Q: What does r²SCAN give for Sr2ZnTeO6 (I4/m)?
A: The density is 6.14 g/cm³, the energy above competing phases is 6 meV/atom and the cohesive energy is 4.67 eV/atom.

Task: estimate the an optimally tuned hybrid (PBE-based) result for BeSO4 (I-4, No. 82).
Answer: calculated excess of the least direct gap over the band gap, by the optimally tuned hybrid 0.22 eV, tuned share of exact exchange at short range 38.5 % and spread of the Wannier function that it's tuned on 1.32 Å²

Q: What does r²SCAN give for K2Pb2O3 (I213)?
A: The volume is 21.5 Å³/atom.
Measurements on K2Pb2O3 (I213) find a volume of 21.31 Å³/atom (diffraction).

Q: What does r²SCAN give for NiMn2Fe2Se5 (C2)?
A: The net moment is 0.00 μB/atom.

Task: estimate the r²SCAN result for MnFe2SnS6 (P-3m1, No. 164).
Answer: density 3.70 g/cm³ and cohesive energy 3.98 eV/atom

Q: What does r²SCAN give for ScVFeSi2 (C2/m, No. 12) (non-spin-polarized)?
A: The energy of formation is -0.46 eV/atom.

Q: What does r²SCAN give for LaAuO3 (Pbcm, No. 57)?
A: The electronic permittivity by r2SCAN is 5.26.

Task: estimate the r²SCAN result for Sr2VReO6 (I4/mmm, No. 139).
Answer: density 7.04 g/cm³, energy above competing phases 51 meV/atom, cohesive energy 5.98 eV/atom and states at Fermi level 0.24 per eV per atom

Q: What does GGA-PBE give for HoOsB2 (Pnma, No. 62)?
A: The bulk modulus is 211 GPa.

Q: What does GGA-PBE give for BaSiO3 (Pnma, No. 62)?
A: The density is 4.26 g/cm³, the energy above competing phases is 30 meV/atom and the cohesive energy is 6.13 eV/atom.
In the lab, BaSiO3 (P212121) shows a density of 4.4 g/cm³.

Task: estimate the r2SCAN+rVV10 result for CsRb4Br5 (Cmcm, No. 63).
Answer: net moment 0.00 μB/atom

Task: estimate the the RPA on formation and cohesion (on PBEsol's orbitals) result for Li2AuAl (F-43m, No. 216).
Answer: cohesive energy by the RPA 2.82 eV per atom and formation energy by the RPA -0.49 eV per atom

Q: What does HSE give for Li2Hf3O7 (P21/m, No. 11)?
A: The calculated band gap is 6.03 eV.

Task: estimate the r2SCAN+U result for SrMn(PO4)2 (C2/m, No. 12).
Answer: energy of formation -2.62 eV/atom

Task: estimate the r²SCAN result for NiSiTe (P21/c, No. 14).
Answer: energy of formation -0.17 eV/atom

Task: estimate the r2SCAN+D4 result for Li2(H2PO4)2·H2O (P1, No. 1).
Answer: density 2.03 g/cm³ and energy above competing phases 42 meV/atom